{"compound": "MgPbN2", "space_group": "P3m1", "system": "at 12 GPa", "method": "MS2", "V/N [Å^3/atom]": 14.0}
{"compound": "InSb-I", "method": "DFT-PBE", "V/N [Å^3/atom]": 36.5, "expt.": "volume = 33.85 Å³/atom (diffraction)"}
{"compound": "fcc Fe", "space_group": "Fm-3m", "method": "EAM (force field)", "remark": "not the ground state", "V/N [Å^3/atom]": 11.9, "expt.": "volume = 11.89 Å³/atom (diffraction)"}
{"compound": "ordered Al0.5Ga0.5As", "space_group": "P3m1", "method": "DFT-PBE", "V/N [Å^3/atom]": 23.7}
{"compound": "InFeO3", "space_group": "R3c", "system": "non-spin-polarized", "method": "DFT (LDA)", "V/N [Å^3/atom]": 9.8, "expt.": "InFeO3 (P63/mmc): volume = 11.67 Å³/atom (296 K, diffraction)"}
{"compound": "Li4RhH4", "space_group": "I4/m", "method": "DFT-PBEsol", "remark": "doubtful", "V/N [Å^3/atom]": 8.9, "expt.": "volume = 9.18 Å³/atom (diffraction)"}
{"compound": "TiTaRuPt", "space_group": "Pmmm", "method": "PET-OMat-S (machine-learned potential)", "V/N [Å^3/atom]": 15.8}
{"compound": "TiMoN2", "space_group": "P-3m1", "system": "+1% uniaxial strain along [1-100]", "method": "MACE-MPA-0 (machine-learned potential)", "V/N [Å^3/atom]": 10.0}
{"compound": "ordered MoS0.5Se1.5", "space_group": "P3m1", "system": "(0001) in-plane biaxial strain of +1.5%", "method": "GFN1-xTB (tight binding)", "remark": "doubtful: it relaxed to a cell whose proportions differ from the given one's by over 8%", "V/N [Å^3/atom]": 20.1}
{"compound": "TaVO5", "space_group": "Pm", "method": "MACE-MPA-0 (machine-learned potential)", "V/N [Å^3/atom]": 13.2, "expt.": "TaVO5 (Pnma): volume = 16.19 Å³/atom (diffraction)"}
{"compound": "ordered Ba0.5Sr0.5ZrS3", "space_group": "P-6m2", "method": "PET-OMAD-S (machine-learned potential)", "V/N [Å^3/atom]": 23.9}
{"compound": "RuFe", "space_group": "Pm-3m", "method": "PET-OMat-S (machine-learned potential)", "V/N [Å^3/atom]": 13.0}
{"compound": "MnNiP", "space_group": "P-62m", "system": "-1.2% biaxial strain in the (0001) plane", "method": "SevenNet-0 (machine-learned potential)", "V/N [Å^3/atom]": 11.3}
{"compound": "V3C2F", "space_group": "P-4m2", "method": "PET-OMat-S (machine-learned potential)", "V/N [Å^3/atom]": 11.0}
{"compound": "Ca2ZrPbO6", "space_group": "P4/mmm", "method": "MACE-MPA-0 (machine-learned potential)", "V/N [Å^3/atom]": 14.9}
{"compound": "Nd2O3", "space_group": "P-3m1", "system": "+1% biaxial strain in the (0001) plane", "method": "DFT-PBEsol", "V/N [Å^3/atom]": 14.6, "expt.": "unstrained Nd2O3 (P321): volume = 15.35 Å³/atom (diffraction)"}
{"compound": "Pb3GeSn2", "space_group": "Imm2", "method": "DFT-r2SCAN", "V/N [Å^3/atom]": 36.3}
{"compound": "Th2SbN2", "space_group": "I4/mmm", "system": "-1% biaxial strain in the (001) plane", "method": "DFT-PBEsol", "V/N [Å^3/atom]": 21.7, "expt.": "unstrained Th2SbN2 (I4/mmm): volume = 22.25 Å³/atom (diffraction)"}
{"compound": "hcp Au", "space_group": "P63/mmc", "method": "SevenNet-0 (machine-learned potential)", "V/N [Å^3/atom]": 18.2, "expt.": "volume = 17.77 Å³/atom (diffraction)"}
{"compound": "ordered Sc0.5Al0.5N", "space_group": "P3m1", "method": "DFT-PBE", "V/N [Å^3/atom]": 12.5}
{"compound": "Al3P2As", "space_group": "Cm", "method": "GFN1-xTB (tight binding)", "V/N [Å^3/atom]": 21.4}
{"compound": "ZrS2", "space_group": "Fm-3m", "method": "PET-MAD-S 1.6 (machine-learned potential)", "V/N [Å^3/atom]": 20.3}
{"compound": "Ta3VO10", "space_group": "Pmm2", "method": "PET-MAD-S 1.6 (machine-learned potential)", "V/N [Å^3/atom]": 12.1}
{"compound": "ordered W0.5Mo0.5SeTe", "space_group": "P-6m2", "method": "SevenNet-0+D3(BJ) (machine-learned potential)", "V/N [Å^3/atom]": 22.1}